First-principles data

compound, space group, case, method, remark, result, expt.
rhombohedral IrTe6Br3, "R-3c, no. 167", -, r2SCAN+rVV10, -, lattice constant a 14.79 Å; lattice constant c 9.845 Å; density 6.396 g/cm³; mean distance to the nearest neighbour 2.755 Å; shortest distance from Ir to its first shell of neighbours 2.679 Å; longest distance from Ir to its first shell of neighbours 2.679 Å, "a = 14.624, c = 9.848 Å (X-ray cell quoted from ICSD 423673)"
orthorhombic Ba2CaAu intermetallic, "Pmmn, no. 59", under biaxial strain of -0.8% in the (100) plane, r2SCAN, -, lattice constant a 4.285 Å; lattice constant b 11.23 Å; lattice constant c 7.387 Å; density 4.781 g/cm³; mean distance to the nearest neighbour 3.169 Å; shortest distance from Ca to its first shell of neighbours 2.954 Å, -
tetragonal Na2Cd2AsP, "P-4m2, no. 115", -, r2SCAN, -, lattice constant a 4.568 Å; lattice constant c 6.455 Å; density 4.644 g/cm³; mean distance to the nearest neighbour 2.784 Å, -
D019 Mn3Ge, -, -, r2SCAN, -, lattice constant a 5.461 Å; lattice constant c 4.382 Å; density 6.967 g/cm³; mean distance to the nearest neighbour 2.688 Å; shortest distance from Mn to its first shell of neighbours 2.688 Å; longest distance from Mn to its first shell of neighbours 2.763 Å, "a = 5.36, c = 4.32 Å (hexagonal DO19)"
monoclinic Bi2Si2O7, "C2/m, no. 12", under biaxial strain of +0.5% in the (001) plane, HSE06, -, lattice constant a 7.104 Å; lattice constant b 9.395 Å; lattice constant c 4.689 Å; density 6.325 g/cm³; mean distance to the nearest neighbour 1.750 Å; shortest distance from Si to its first shell of neighbours 1.625 Å, -
Pb2Sn2S3Te, Pmm2, -3.6% uniaxial strain along [100], r2SCAN, -, lattice constant a 4.098 Å; lattice constant b 6.077 Å; lattice constant c 8.953 Å; density 6.522 g/cm³; mean distance to the nearest neighbour 2.845 Å; shortest distance from Sn to its first shell of neighbours 2.732 Å, -
InGaPSb, P3m1, -, r2SCAN, -, lattice constant a 4.223 Å; lattice constant c 7.095 Å; density 5.111 g/cm³; mean distance to the nearest neighbour 2.565 Å, -
orthorhombic Sc6FeAg2 intermetallic, "Amm2, no. 38", under biaxial strain of +1.6% in the (010) plane, PBEsol, -, lattice constant a 3.550 Å; lattice constant b 13.51 Å; lattice constant c 7.589 Å; density 4.939 g/cm³; mean distance to the nearest neighbour 2.741 Å; shortest distance from Fe to its first shell of neighbours 2.523 Å, -
orthorhombic calcium bromide chloride, "Cmmm, no. 65", -, r2SCAN, -, lattice constant a 8.994 Å; lattice constant b 9.711 Å; lattice constant c 4.262 Å; density 2.773 g/cm³; mean distance to the nearest neighbour 2.794 Å, -
hexagonal Lu3CuGeS7, "P6_3, no. 173", at 7.5 gigapascals, HSE06, -, lattice constant a 9.476 Å; lattice constant c 5.553 Å; density 6.811 g/cm³; mean distance to the nearest neighbour 2.306 Å; shortest distance from S to its first shell of neighbours 2.146 Å; longest distance from S to its first shell of neighbours 2.212 Å, -
trigonal Mg2Hg4SSe5, "P3m1, no. 156", -, r2SCAN, -, lattice constant a 4.296 Å; lattice constant c 20.98 Å; density 6.331 g/cm³; mean distance to the nearest neighbour 2.602 Å; shortest distance from Se to its first shell of neighbours 2.574 Å; longest distance from Se to its first shell of neighbours 2.690 Å, -
orthorhombic magnesium manganese oxide Mg3MnO4, "Pmmm, no. 47", under biaxial strain of -0.8% in the (010) plane, PBEsol, -, lattice constant a 2.976 Å; lattice constant b 4.286 Å; lattice constant c 6.003 Å; density 4.161 g/cm³; mean distance to the nearest neighbour 2.096 Å; shortest distance from Mn to its first shell of neighbours 2.143 Å, -
CsCl-type TaRu, -, at 3 gigapascals, r2SCAN, -, lattice constant a 3.148 Å; density 15.02 g/cm³; mean distance to the nearest neighbour 2.726 Å; shortest distance from Ta to its first shell of neighbours 2.726 Å; longest distance from Ta to its first shell of neighbours 2.726 Å; change in volume -1.087 %, "TaRu (L1_0, P4/mmm) at ambient pressure: density 14.83 g/cm³; TaRu (Pm-3m) at ambient pressure: a = 3.187 Å (diffraction)"
orthorhombic Mn13Fe3 intermetallic, "Amm2, no. 38", under biaxial strain of +1.2% in the (100) plane, PBEsol, doubtful, lattice constant a 6.918 Å; lattice constant b 6.953 Å; lattice constant c 7.091 Å; density 8.585 g/cm³; mean distance to the nearest neighbour 2.440 Å; shortest distance from Mn to its first shell of neighbours 2.432 Å, -
Gd2S3-type yttrium sesquioxide, -, uniaxial [010] strain of -1%, HSE06, -, lattice constant a 5.964 Å; lattice constant b 3.271 Å; lattice constant c 12.97 Å; density 5.928 g/cm³; mean distance to the nearest neighbour 2.251 Å; shortest distance from O to its first shell of neighbours 2.205 Å, "unstrained Y2O3 (cubic, Ia-3): density 5.03 g/cm³ (X-ray density)"
Cu3Sn, P63/mmc, -1.2% biaxial strain in the (11-20) plane, r2SCAN, -, lattice constant a 5.514 Å; lattice constant c 4.191 Å; density 9.187 g/cm³; mean distance to the nearest neighbour 2.601 Å; shortest distance from Cu to its first shell of neighbours 2.568 Å; longest distance from Cu to its first shell of neighbours 3.041 Å, unstrained Cu3Sn (phase not stated): density 8.9 g/cm³ (298 K)